Calculations on Sr2CoH5 [I4mm] with r2SCAN+rVV10 yield a mean atomic volume of 12.6 Å^3/atom. With r2SCAN, we obtain for Nb2VAl [P42/mmc] (no spin) a mean atomic volume of 16.3 Å^3/atom. With rev-vdW-DF2, we obtain for KMgSb [P4/nmm] a mean atomic volume of 31.5 Å^3/atom. When it is measured, the volume is 31.65 Å³/atom (diffraction). Calculations on Ga₂Fe₂S₅ [No. 194] with r2SCAN+rVV10 yield a mean atomic volume of 18.9 Å^3/atom. Calculations on PdMn₂Ba₆Te₃O₁₈ [No. 164] with HSE06 yield a mean atomic volume of 13.9 Å^3/atom. Calculations on CuRbSb₂Te₄ [No. 11] with r2SCAN+rVV10 yield a mean atomic volume of 32.7 Å^3/atom. Calculations on SnMn₃Ca₄O₁₂ [No. 14] with r2SCAN+U yield a mean atomic volume of 10.9 Å^3/atom. With r2SCANh, we obtain for CsK2Na2Lu5O10 [R-3m] a mean atomic volume of 14.8 Å^3/atom. Calculations on PdMnAgF₅ [No. 6] with r2SCAN+U yield a mean atomic volume of 14.7 Å^3/atom. Calculations on Cl [No. 64] with r2SCAN+rVV10 yield a mean atomic volume of 25.6 Å^3/atom. As measured, it has a volume of 27.89 Å³/atom (55 K, diffraction). With r2SCAN, we obtain for WVN₂ [No. 194] a mean atomic volume of 9.7 Å^3/atom. With r2SCAN, we obtain for ZrEuSe₃ [No. 62] a mean atomic volume of 25.3 Å^3/atom. In the lab, it shows a volume of 24.99 Å³/atom (diffraction). Calculations on CoMn [No. 166] with r2SCAN yield a mean atomic volume of 12.2 Å^3/atom. With PBE, we obtain for AuLuSi [No. 187] a mean atomic volume of 19.3 Å^3/atom. As measured, it has a volume of 18.79 Å³/atom (diffraction). With r2SCAN+rVV10, we obtain for CuGd₂KS₄ [No. 63] a mean atomic volume of 22.9 Å^3/atom. With r2SCAN+rVV10, we obtain for CsSc(SH)4 [C2/m] a mean atomic volume of 19.5 Å^3/atom. Calculations on CoNi7 [P4/mmm] with r2SCAN yield a mean atomic volume of 10.5 Å^3/atom. Calculations on Sc2C [P-3m1] with PBE yield a mean atomic volume of 18.1 Å^3/atom. Calculations on FeSO₄F [No. 15] with r2SCAN yield a mean atomic volume of 11.8 Å^3/atom. Calculations on HgBrF [Pnma] with r2SCAN yield a mean atomic volume of 24.8 Å^3/atom. Calculations on Al₃Ho [No. 194] with PBE yield a mean atomic volume of 19.5 Å^3/atom. Measurements on Al3Ho (R-3m) find a volume of 18.98 Å³/atom (diffraction). Calculations on VTl₃O₄ [No. 160] with r2SCAN yield a mean atomic volume of 19.7 Å^3/atom. Calculations on Mn₃F₈ [No. 3] with r2SCAN+U+rVV10 yield a mean atomic volume of 12.8 Å^3/atom. Calculations on MnThC₂ [No. 38] with r2SCAN yield a mean atomic volume of 14.0 Å^3/atom.